Computed values

| formula | symmetry | case | theory | calculated largest energy gap near the Fermi level [eV] | calculated HOMO-LUMO gap [eV] | lab value |
|---|---|---|---|---|---|---|
| orthorhombic gallium aluminum nitride Ga$_{2}$AlN$_{3}$ | C222$_{1}$ | neutral Ga on the Al site, 48-atom host supercell | GW (G0W0 from r2SCAN) | 3.773 | 3.773 | Ga2AlN3 (alloy, P63mc): band gap 4.09 eV (film, photoluminescence peak) |
| monoclinic Ge$_{7}$S$_{2}$Se$_{3}$Te$_{2}$ | Cm | neutral S on the Te site (site 2 of 2), 42-atom host supercell | B3LYP+SOC | 0.977 | 0.977 | - |
| trigonal HgAsP | P3m1 | - | HSE06+D3(BJ) | 0.779 | 0.779 | - |
| tetragonal ordered CdSe$_{0.6}$Te$_{0.4}$ | I$\bar{4}$m2 | neutral vacant Cd site (site 2 of 3), 30-atom host supercell | HSE | 1.468 | 0.000 | CdSe0.6Te0.4 (hexagonal, P63mc): band gap 1.55 eV (film, optical absorption) |